DFT results

formula  space group  method  calculated VBM–CBM gap [eV]  measured
double perovskite WCaSr2O6  P21/c  r²SCAN, corrected for spin-orbit coupling  3.5  band gap 3.51 eV (double perovskite, powder, optical gap quoted from earlier work)